crystal  space group  case  theory  remark  result  expt.
chalcopyrite MgSiP₂  -  Zn at the Mg position, 1 out of 8  r2SCAN+rVV10  -  theoretical widest DOS gap near the Fermi level E_F 1.536 eV; theoretical energy gap between occupied and unoccupied states 1.536 eV  undoped MgSiP2 (I-42d): band gap 2.2 eV
SnAgBaNaSe₄  I-4  Ca at the Na position, 1 out of 4  HSE06  doubtful: a missing or small moment may come from starting with too little spin, or none  theoretical widest DOS gap near the Fermi level E_F 1.609 eV; theoretical energy gap between occupied and unoccupied states 0.000 eV  -
Al₂GaBP₄  P3m1  Zn at the B position, 1 out of 4  HSE06  -  theoretical widest DOS gap near the Fermi level E_F 0.991 eV; theoretical energy gap between occupied and unoccupied states 0.000 eV  -
PdSe₆Br₂  P-1  Te at the Br position, 1 out of 6  DD-r2SCANH  doubtful  theoretical widest DOS gap near the Fermi level E_F 0.700 eV  -